Calculated properties

Nb4Rh in R-3m, (0001) facet, 13.8 Å thick layer by HSE06 → calculated band gap 0.00 eV
Ba2Sr8Mg in C2/m, (110) surface, 6.1 Å film by HSE06 → calculated band gap 0.00 eV
MgZn2O3, slab cut parallel to the (10-10) plane, approx. thickness: 10 Å, orientation: {211} (parent cubic basis) by LDA → calculated band gap 0.00 eV
BaSr2Au6, slab cut parallel to the (10-10) plane, film thickness ca. 7 Å, Miller–Bravais indices {11-20} in the hexagonal parent, Pt substitution at the outermost Au positions by HSE06 → calculated band gap 0.00 eV
SnGeSi in Imma, (010) facet, H-passivated thin film, t = 8.4 Å by HSE06 → calculated band gap 0.80 eV
CuCd2InSe4 in Cm, (010) facet, 4.2 Å thick layer by r2SCAN → calculated band gap 1.52 eV; vs experimental value: bulk CuCd2InSe4 (alloy, F-43m): band gap 1.05 eV
BaPbCu4O4 in I-4m2 by RS-DDH → calculated band gap 2.41 eV
YFeF6 in C2/m, (100) surface, 13.1 Å film by HSE06 → calculated band gap 3.30 eV
Cu3Si (tricopper silicide) in P6_3/mmc, (0001) facet, 10.2 Å thick layer by LDA → calculated band gap 0.00 eV
Li2CdSb, (110) film, about 7 Å thick, with Tl for the outermost Cd by HSE06 → calculated band gap 0.00 eV
BeZnS2, slab cut parallel to the (010) plane, film thickness ~7 Å, {110}-oriented with respect to the parent cubic axes, Se in place of the outermost S by PBEsol+D3(BJ) → calculated band gap 2.92 eV
Gd2Au2Sn in P4/mbm, (100) facet, 3.9 Å thick layer by HSE06 → calculated band gap 0.00 eV
SrPdTe in I41md by optB88-vdW (remark: doubtful: the gap is so narrow that the bands may be crossed or inverted) → calculated band gap 0.08 eV
Pb3SnO6 in R-3, (11-20) facet, 8.9 Å thick layer by HSE06 (remark: doubtful: the cells may differ in a second way, such as a distortion that only some of them made, so their differences needn't come from the stated change) → calculated band gap 2.14 eV
orthorhombic cobalt diselenide, (010) facet, 17.2 Å thick layer by BEEF-vdW → calculated band gap 0.00 eV; vs experimental value: bulk CoSe2 (phase not stated): band gap 0 eV (a metal, no gap)
Mg3RhPt2In3 in P-62m, (10-10) facet, 6.7 Å thick layer by HSE12 → calculated band gap 0.00 eV